Computed values

We ran r2SCAN on F$_4$MnO$_2$Ta [P4/mmm] (1 + 1 superlattice) and found that its atomic volume is 14.8 Å^3/atom.

We ran MACE-MPA-0 (machine-learned potential) on CoTi [Pm$\bar{3}$m] and found that its atomic volume is 13.3 Å^3/atom.

We ran PET-OMat-S (machine-learned potential) on LuScSe$_4$ [P4/nmm] (4 + 4 superlattice) and found that its atomic volume is 21.3 Å^3/atom.

When B$_2$CrV [Amm2] (3 + 3 superlattice) is calculated with r2SCAN, the atomic volume is 8.6 Å^3/atom.

We ran PET-OMat-S (machine-learned potential) on Zn2SnPbPBi2Sb [P1] (2 + 2 superlattice) and found that its atomic volume is 32.3 Å^3/atom.

We ran SevenNet-l3i5 (machine-learned potential) on Fe$_2$LaSn$_2$ [I4/mmm] and found that its atomic volume is 21.9 Å^3/atom.

When BiGa$_2$Sb [P$\bar{4}$m2] (3 + 3 superlattice) is calculated with PET-OMAD-S (machine-learned potential), the atomic volume is 30.0 Å^3/atom.

We ran PET-OMat-S (machine-learned potential) on GeSiY [I$\bar{4}$m2] (1 + 1 superlattice) and found that its atomic volume is 20.7 Å^3/atom.

When Au$_4$Ba$_3$Pd$_4$Pt [P2] (2 + 2 superlattice) is calculated with PET-OMat-S (machine-learned potential), the atomic volume is 22.2 Å^3/atom.

When H$_2$In$_2$SSe [P$\bar{1}$] (2 + 2 superlattice) is calculated with PET-OMAD-S+D3(BJ) (machine-learned potential) (remark: doubtful: it relaxed to a cell whose proportions differ from the given one's by over 8%), the atomic volume is 20.8 Å^3/atom.

When Bi$_4$Co$_2$LaY [P4/nmm] (2 + 2 superlattice) is calculated with MACE-MPA-0 (machine-learned potential), the atomic volume is 25.1 Å^3/atom.

We ran HSE06 on BaCuO$_3$Sr [Pmmm] (1 + 1 superlattice) and found that its atomic volume is 15.8 Å^3/atom.

When AgBr$_4$Cu$_2$ [P$\bar{4}$2m] is calculated with PET-MAD-S 1.6 (machine-learned potential), the atomic volume is 27.1 Å^3/atom.

When Ir2Rh4Al3Ga3 [Pmmm] (2 + 2 superlattice) is calculated with HSE06, the atomic volume is 13.4 Å^3/atom.

When Na$_2$Se$_2$Sr [P$\bar{3}$m1] is calculated with r2SCAN, the atomic volume is 27.7 Å^3/atom.

When Au$_2$CuNi$_2$PdSn$_4$ [P3m1] (2 + 2 superlattice) is calculated with PET-OMat-S (machine-learned potential), the atomic volume is 18.5 Å^3/atom.

We ran r2SCAN on Pb$_3$S$_4$Sn [Pmm2] and found that its atomic volume is 26.5 Å^3/atom.

When CsNaZn2As2 [P4mm] is calculated with HSE06, the atomic volume is 26.7 Å^3/atom.

When GaPuSn [P6/mmm] (1 + 1 superlattice) is calculated with PET-OMat-S (machine-learned potential), the atomic volume is 23.6 Å^3/atom.

When Cu$_4$Pd$_3$Pt$_3$ [P2/c] (2 + 2 superlattice) is calculated with PBEsol, the atomic volume is 13.6 Å^3/atom.

We ran PET-OMat-S (machine-learned potential) on Co$_4$MnSn$_2$Ti [P4/mmm] (1 + 1 superlattice) and found that its atomic volume is 13.8 Å^3/atom.

We ran HSE06 on cubic antiperovskite Ca$_3$OSi and found that its atomic volume is 20.8 Å^3/atom. In experiments on Ca3OSi (Pnma), the volume is 20.98 Å³/atom (diffraction).

We ran r2SCAN on Ti3Au [P4/mmm] and found that its atomic volume is 17.0 Å^3/atom. In the lab, Ti3Au (Pm-3m) shows a volume of 17.83 Å³/atom (diffraction).

When alpha-cristobalite germanium dioxide is calculated with HSE06, the atomic volume is 15.6 Å^3/atom. Experimentally, GeO2 (P42/mnm) has a volume of 9.26 Å³/atom (diffraction).

When CoCu$_3$Mg$_4$ [P4/mmm] is calculated with r2SCAN, the atomic volume is 15.0 Å^3/atom.

We ran PBEsol on IrPtAl2 [R-3m] (4 + 4 superlattice) and found that its atomic volume is 13.9 Å^3/atom.

We ran r2SCAN on SnSi3 [I-42d] and found that its atomic volume is 23.3 Å^3/atom.

We ran PBEsol on RuSiTe4 [Pca21] (2 + 2 superlattice) and found that its atomic volume is 23.7 Å^3/atom.

When Ca2AgO3 [C2/m] is calculated with SevenNet-l3i5 (machine-learned potential), the atomic volume is 14.0 Å^3/atom.

When B2 AlPt is calculated with r2SCAN, the atomic volume is 14.4 Å^3/atom.

We ran SevenNet-l3i5 (machine-learned potential) on La$_6$LuO$_2$Y [P4/mmm] (1 + 1 superlattice) and found that its atomic volume is 27.8 Å^3/atom.

When Y6Ru4ZnCd [P4/mmm] (2 + 2 superlattice) is calculated with PBEsol, the atomic volume is 20.4 Å^3/atom.